Simulation summary

baddeleyite-type NbNO (P2$_{1}$/c, no. 14); OFR2; volume: 10.6 Å³ per atom; vs observed: volume 10.65 Å³/atom (diffraction)
LaLuScCu3 (I4/mmm); HISS; volume: 20.6 Å³ per atom
La$_{2}$CaTiO$_{6}$ (R$\bar{3}$, no. 148); MS0; volume: 13.8 Å³ per atom
AgCd$_{2}$GaTe$_{4}$ (I$\bar{4}$2m, no. 121), under biaxial strain of +1% in the (001) plane; MS1; volume: 32.9 Å³ per atom